Compound	Symmetry	Functional	Mean atomic volume [Å³ per atom]	observed
PuCaNa2Se4	P2/m, #10	r²SCAN+rVV10	25.7	-
Hg4AsI5	Cmce	r²SCAN+rVV10	36.2	-
Ba8RhAg2	C2/m	r²SCAN+rVV10	49.5	-
C12H12F4O8Zn	P-1, #2	r²SCAN+rVV10	9.5	volume = 10.09 Å³/atom (296 K, diffraction)
Hg2KCs3Cl8	P-3m1, #164	r²SCAN+rVV10	34.9	-
Y4SbTe2S	P2/m, #10	r²SCAN+rVV10	27.1	-
Ga2SeS2	Cc, #9	r2SCAN	23.0	-
RhGeSbO6	P-31c, #163	r2SCAN	10.4	-
GaZnAg3Mg	P21/m, #11	r2SCAN	17.0	-
CuYKBr5	C2/c, #15	r²SCAN+rVV10	31.6	-
CeIn3	Pm-3m	r2SCAN	25.9	volume = 25.80 Å³/atom (diffraction)
Au4Y3Ge2Si2	Immm, #71	r2SCAN	19.4	-
Al4Pt2Ti	R-3m, #166	r2SCAN	15.8	-
HfTeSe4	C2/m, #12	r²SCAN+rVV10	26.7	-
LaNa2Cs3Cl9	P-3m1, #164	r²SCAN+rVV10	31.6	-
NpLiCsCl6	P-31c, #163	r²SCAN+U	34.5	-
PuFeLiO6	P42nm, #102	r2SCAN	11.4	-
Ti2NpNa3Te6	C2/m, #12	r²SCAN+rVV10	28.7	-
Ga2ZnIr	Cmcm, #63	r2SCAN	15.1	-
BiLa4AsTe2	P2/m, #10	r²SCAN+rVV10	33.4	-
GaNi4Ca4	C2/m, #12	r2SCAN	20.2	-
Zr2InBa3O9	P-3m1, #164	r2SCAN	15.1	-
NbO2	I41/amd, #141	r2SCAN	11.8	NbO2 (I41/a): volume = 11.69 Å³/atom (diffraction)
PdCsP2O7	C2, #5	r2SCAN	17.9	-